Calculated properties

trigonal silver fulminate (AgNCO) (R-3), As substituting for C, 1 in 6 | DD-RSH-CAM | calculated largest eigenvalue gap in the neighborhood of the Fermi level: 3.273 eV | calculated energy gap between occupied and unoccupied states: 3.273 eV | M_tot per cell: 1 Bohr magnetons | largest local spin magnetic moment μ_spin: 0.410 Bohr magnetons
Ti2Ni2AlBi (I-42d) | vdW-DF3-opt1 | calculated largest eigenvalue gap in the neighborhood of the Fermi level: 0.507 eV | calculated energy gap between occupied and unoccupied states: 0.507 eV
RbScSe2O6 (P63mc), neutral O vacancy (3-fold site), 40-atom cell | HSE06 hybrid DFT | calculated largest eigenvalue gap in the neighborhood of the Fermi level: 3.413 eV | calculated energy gap between occupied and unoccupied states: 3.413 eV [measured: undoped RbScSe2O6 (P63mc): optical gap = 4.9 eV (298 K, UV-vis diffuse reflectance)]
γ-GaSe, Au dopant on a Ga site (site 1 of 2), substituted fraction x = 1/14 | HISS | calculated largest eigenvalue gap in the neighborhood of the Fermi level: 1.068 eV | calculated energy gap between occupied and unoccupied states: 0.541 eV [measured: undoped GaSe (R3m): band gap = 2.0 eV]
BeO (P42/mnm) | PBEsol+SOC | calculated largest eigenvalue gap in the neighborhood of the Fermi level: 7.064 eV | calculated energy gap between occupied and unoccupied states: 7.064 eV [measured: BeO (wurtzite, P63mc): band gap = 10.6 eV]
MgSiO3 post-perovskite, Mn dopant on a Si site, substituted fraction x = 1/6 | DD-RSH-CAM | calculated largest eigenvalue gap in the neighborhood of the Fermi level: 5.532 eV | calculated energy gap between occupied and unoccupied states: 5.532 eV | M_tot per cell: 3 Bohr magnetons | largest local spin magnetic moment μ_spin: 3.235 Bohr magnetons [measured: undoped MgSiO3 (enstatite, Pbca): band gap = 8.8 eV (300 K, normal-incidence specular reflectance)]
Cu2ZnSiSTe3 (Cm), Ga dopant on a Zn site, substituted fraction x = 1/4 | HSE06 hybrid DFT | calculated largest eigenvalue gap in the neighborhood of the Fermi level: 0.431 eV | calculated energy gap between occupied and unoccupied states: 0.000 eV
α-NbO2 (I41/a), neutral O vacancy (site 3 of 4), 48-atom cell | r2SCAN meta-GGA | calculated largest eigenvalue gap in the neighborhood of the Fermi level: 0.592 eV | calculated energy gap between occupied and unoccupied states: 0.592 eV [measured: undoped NbO2 (I41/a): band gap = 0.88 eV]